When thenardite-type Ag2SO4 is calculated with rev-vdW-DF2, the volume is 14 Å³/atom. As measured, it has a volume of 13.40 Å³/atom (diffraction).
We ran PBE0 on alpha-Bi2O3 (at the r2SCAN geometry) and found that its computed band gap is 4.1 eV. As measured, Bi2O3 (P21/c) has a band gap of 2.8 eV (approximate).
When ScAlO3 perovskite (space group Pnma) is calculated with revPBE, the volume is 10 Å³/atom. As measured, it has a volume of 9.30 Å³/atom (283 K, diffraction).
We ran r2SCANh on CsCl-type YAu and found that its energy of formation is -0.9 eV/atom.
We ran vdW-DF3-opt2 on chromite (FeCr2O4) and found that its elastic constant C33 is 250 GPa, its elastic constant C44 is 70.4 GPa and its elastic constant C66 is 70.4 GPa. As measured, it has a C44 of 117 GPa (chromite, spinel, single crystal, 298 K).
When Cs2MgGe3Se8 (space group No. 19) (at the r2SCAN+rVV10 geometry) is calculated with mTASK, the computed least direct gap is 2.75 eV. As measured, it has a band gap of 2.04 eV (orthorhombic).
We ran vdW-DF2 on chalcopyrite CuGaS2 (space group No. 122) and found that its bulk modulus is 59 GPa. Experiment gives it a bulk modulus of 96 GPa.
When 413 MAX phase AlTi4N3 is calculated with vdW-DF3-opt2, the lattice constant a is 2.975 Å and the lattice constant c is 23.335 Å. As measured, it has a = 2.99, c = 23.38 Å (hexagonal, 298 K).
We ran GGA-PBE on La5Ge3 (space group No. 193) and found that its volume is 31 Å³/atom.
When ZnTa2O6 (space group No. 136) is calculated with HSEsol, the lattice constant a is 4.708 Å and the lattice constant c is 9.130 Å.
We ran optB88-vdW on Er (space group P63/mmc) and found that its bulk modulus is 46 GPa. In the lab, Er (P63/mmc) shows a bulk modulus of 45.6 GPa (hexagonal, single crystal, 298 K, adiabatic, from single-crystal elastic constants, Voigt average).
We ran GGA-PBE on cubic BaF2 (space group Fm-3m) and found that its volume is 20 Å³/atom. In experiments on BaF2 (Fm-3m), the volume is 19.86 Å³/atom (diffraction).
We ran r²SCAN on full-Heusler Co2FeSi and found that its lattice constant a is 5.600 Å. In the lab, it shows a = 5.64 Å (L2_1 Heusler, powder X-ray diffraction).
When YIG (Y3Fe5O12) is calculated with PBE+U, the energy of formation is -2.5 eV/atom. Experiment gives Y3Fe5O12 (Ia-3d) a formation enthalpy of -4980 kJ/mol (cubic garnet, powder, 298 K, oxide melt drop solution calorimetry).
When Cs3Sb2I9 (space group P-3m1) is calculated with BLYP, the volume is 57 Å³/atom. Measurements on Cs3Sb2I9 (P-3m1) find a volume of 46.04 Å³/atom (diffraction).
We ran r²SCAN on hexagonal Pd2Si and found that its lattice constant a is 6.460 Å and its lattice constant c is 3.518 Å. As measured, Pd2Si (P-62m) has a = 6.496 Å (Fe2P type (C22), Pd-rich limit).